Computed values

Calculations on NiIr3 (I4/mmm) with r²SCAN yield a magnetization M of 0.3 μB/atom.

Calculations on SrMg2Si2 (P21/m) with r²SCAN yield a number of electrons in occupied 3p states per Si atom of 4.0 and a band center ε_3p − EF of occupied Si states of -2.34 eV.

With HSE06, we obtain for Li3TaO4 (C2/m) a calculated minimum vertical gap between the valence and conduction bands of 4.28 eV, a calculated band gap with SOC of 4.21 eV and a calculated lowest direct bandgap including spin-orbit interaction of 4.28 eV. In experiments on Li3TaO4 (alloy, Fm-3m), the smallest direct gap is 4.95 eV (diffuse reflectance) and the band gap is 4.65 eV.

Calculations on AgHgPuO5 (C2/c) with r²SCAN yield a volume per atom of 17 Å3/atom.

With r2SCAN+rVV10, we obtain for LiGa(NH2)4 (P21) a number of electrons in occupied 1s states per H atom of 0.4 and a H 1s-band center vs. VBM (occupied states) of -5.65 eV.

With r²SCAN, we obtain for MnFe2 (I4/mmm) an imaginary part of the interband dielectric function at 0.5 eV of 83, an imaginary part of the interband dielectric function at 0.75 eV of 69, an imaginary part of the interband dielectric function at 1 eV of 51, an imaginary part of the interband dielectric function at 1.25 eV of 45, an imaginary part of the interband dielectric function at 1.5 eV of 42 and an imaginary part of the interband dielectric function at 2 eV of 32.

Calculations on CaFe2Ge2 (C2/m) with r²SCAN yield an elastic constant C11 of 165 GPa, an elastic constant C12 of 50.9 GPa, an elastic constant C13 of 46.6 GPa, an elastic constant C22 of 140 GPa, an elastic constant C23 of 50.1 GPa and an elastic constant C33 of 137 GPa.

With HSE06, we obtain for CsRb2HgF6 (P21/c) a calculated VBM–CBM gap of 1.6 eV.

With r²SCAN, we obtain for La2LuSbO7 (Imma) a number of electrons in occupied 2p states per O atom of 4.9 and an O 2p-band center vs. VBM (occupied states) of -2.34 eV.

With r²SCAN, we obtain for La2Cu5Al5 (Pmmm) (remark: metallic, and in good metals electrons carry most of the heat) a Pugh's ductility index (B/G) of 1.65, a longitudinal wave velocity of 5.57 km/s, a shear-wave speed cs of 3.23 km/s, a Debye velocity of 3.58 km/s, a θD of 413 K and an amorphous limit of the lattice thermal conductivity of 1.0 W/mK.

Calculations on 1T-NbSe2 with r2SCAN+rVV10 yield a worst-axis resistivity scaling figure of merit ρ0 × λ of 33.7 ×10⁻¹⁶ Ω m².

Calculations on Cs2MnSn3O8 (R3m) with r2SCAN+U yield a ΔE to next VB (same spin) of 0.11 eV.

With r²SCAN, we obtain for SrTa2Ir2 (I4/mmm) an average atomic basin volume of strontium from Bader analysis of 17.8 Å^3, an average atomic basin volume of tantalum from Bader analysis of 16.2 Å^3 and an average atomic basin volume of iridium from Bader analysis of 28.1 Å^3.

With r²SCAN, we obtain for LuCoSi (Pnma) a number of electrons in occupied 5d states per Lu atom of 2.4, a band center ε_5d − EF of occupied Lu states of -2.84 eV, a number of electrons in occupied 4f states per Lu atom of 14, a band center ε_4f − EF of occupied Lu states of -4.27 eV, a number of electrons in occupied 3d states per Co atom of 7.9 and a band center ε_3d − EF of occupied Co states of -1.83 eV.

Calculations on TiAl (Pmma) with r²SCAN yield a bulk modulus B0 of 115 GPa. As measured, TiAl (γ, P4/mmm) has a bulk modulus of 110 GPa (298 K).

Calculations on Na3AmCl6 (R3) with r2SCAN+rVV10 yield a magnetization M of 0.6 μB/atom.

Calculations on Sr2CoAsN (P4/mmm) with r²SCAN yield a reflectance dip wavelength of 720 nm and a reflectance at the dip of 27 %.

Calculations on Na2LiInP2 (Ibam) with r2SCAN shifted to the HSE06 gap yield a n (E ∥ a, λ = 589 nm) of 3.15, a refractive index along the b axis at 589 nm of 3.11 and a nc(589 nm) of 3.40.

With r2SCAN + SOC, we obtain for Ca4GeN4 (P-1) a valence-band spin splitting Δv of 0.00 meV, an α (VB spin splitting) of 0.00 eV Å, a conduction band spin-splitting energy of 0.00 meV and a conduction-band spin-splitting constant α of 0.00 eV Å.

With r²SCAN, we obtain for YPd5Au2 (I4/mmm) a N_4d(EF) of Y in states/(eV·Y atom) of 0.24, a N_4d(EF) of Pd in states/(eV·Pd atom) of 0.29 and a N_5d(EF) of Au in states/(eV·Au atom) of 0.13.

With r²SCAN, we obtain for Hf3ZrPt2 (P4mm) a mean ε2 over 800–2500 nm (interband only, no Drude term) of 30.

Calculations on Ba(BrO3)2 (Fdd2) with r²SCAN yield a density-of-states mass of conduction electrons of 3.9 m₀, an effective density of states for electrons at T = 300 K of 1.9e+20 cm^-3, a gap to the next-higher conduction band of 0.00 eV, an effective hole mass of 8.1 m₀, a mdh* of 11 m₀ and an effective density of states in the valence band at 300 K of 8.7e+20 cm^-3.

Calculations on C12H8INO2 (Fdd2) with r2SCAN+rVV10 yield a shear modulus G of 5.1 GPa, a Young's modulus of 13.7 GPa, a transverse contraction ratio of 0.35, a ρ_calc of 2.08 g cm⁻³, a bulk modulus of elasticity of 12.9 GPa and an AU of 24.

Calculations on TiNiZn (Cmcm) with r²SCAN yield an imaginary part of the interband dielectric function at 3 eV of 13 and an imaginary part of the interband dielectric function at 5 eV of 6.6.